Simulation summary

PBE run on Ge2SiC3 (Cm) finished: V/N = 12 Å³ per atom
PBE+D3(BJ) run on AsP3 (Cm) finished: V/N = 19 Å³ per atom
SevenNet-0 (machine-learned potential) run on trigonal Zn5MgO6 (P31m, no. 157) finished: V/N = 12 Å³ per atom
PBE+D3(BJ) run on cubic strontium hydride fluoride (F-43m, no. 216) finished: V/N = 16 Å³ per atom
PBEsol run on Hf2ZrWO8 (P-4m2) finished: V/N = 11 Å³ per atom
LDA run on cubic In4Se3S (Pm-3m, no. 221) finished: V/N = 23 Å³ per atom
PBE run on tetragonal Au2NiPd (P4/mmm, no. 123) finished: V/N = 15 Å³ per atom
r2SCAN run on trigonal AlGaNAs (P3m1, no. 156) finished: V/N = 17 Å³ per atom
PBE run on rhombohedral barium hexafluorostannate (R-3, no. 148) finished: V/N = 16 Å³ per atom
LDA run on face-centered tetragonal indium finished: V/N = 25 Å³ per atom; vs measured: volume = 26.02 Å³/atom (diffraction)
PBEsol run on rhombohedral GaIn2ScO6 (R3, no. 146) finished: V/N = 12 Å³ per atom
PBEsol run on luzonite-type Ga3InP4 (P-43m, no. 215) finished: V/N = 21 Å³ per atom
PBEsol run on Nb2AsP (Pc) finished: V/N = 16 Å³ per atom
PET-MAD-S 1.6 (machine-learned potential) run on orthorhombic zinc silicon nitride finished: V/N = 10 Å³ per atom
PBE run on monoclinic BiAu2Ag2K8Sb3 (Cm, no. 8) finished: V/N = 35 Å³ per atom
PBE run on trigonal AlInNSb (P3m1, no. 156) finished: V/N = 22 Å³ per atom
PET-MAD-S 1.6 (machine-learned potential) run on monoclinic Ti2Hf3N5 (C2/m, no. 12) finished: V/N = 11 Å³ per atom
PBEsol run on rhombohedral AlGa3O6 (R3, no. 146) finished: V/N = 9 Å³ per atom
PBE run on BaSrZrTiO6 (I-4) finished: V/N = 14 Å³ per atom
PBEsol run on orthorhombic SnSiO4 (C222_1, no. 20) finished: V/N = 16 Å³ per atom
optB88-vdW run on orthorhombic Nb2Ta3Si3C2 (Imm2, no. 44) finished: V/N = 15 Å³ per atom
SevenNet-l3i5+D3(BJ) (machine-learned potential) run on orthorhombic Zn2BeF6 (C222, no. 21) finished: V/N = 19 Å³ per atom
PBEsol run on monoclinic GaAlIn2P2As2 (Pm, no. 6) finished: V/N = 24 Å³ per atom
LDA run on PtNi2 (I4/mmm) finished: V/N = 12 Å³ per atom
MACE-MPA-0 (machine-learned potential) run on trigonal Ga2InSbAs2 (P3m1, no. 156) finished: V/N = 28 Å³ per atom
PBE run on rhombohedral Pb2SSe (R-3m, no. 166) finished: V/N = 28 Å³ per atom
PBE run on W2Mo3 (C2/m) finished: V/N = 16 Å³ per atom
GFN1-xTB (tight binding) run on cubic Ge7C (P-43m, no. 215) finished: V/N = 21 Å³ per atom
PET-MAD-S 1.6 (machine-learned potential) run on rhombohedral AlInSb2 (R3m, no. 160) finished: V/N = 32 Å³ per atom
PBE+D3(BJ) run on PtSeTe (P-3m1) finished: V/N = 22 Å³ per atom
SevenNet-0 (machine-learned potential) run on SrCaPBr (P4/mmm) finished: V/N = 29 Å³ per atom
PBEsol run on tetragonal zirconium silicon telluride (P4/nmm, no. 129) finished: V/N = 21 Å³ per atom; vs measured: volume = 21.66 Å³/atom (295 K, diffraction)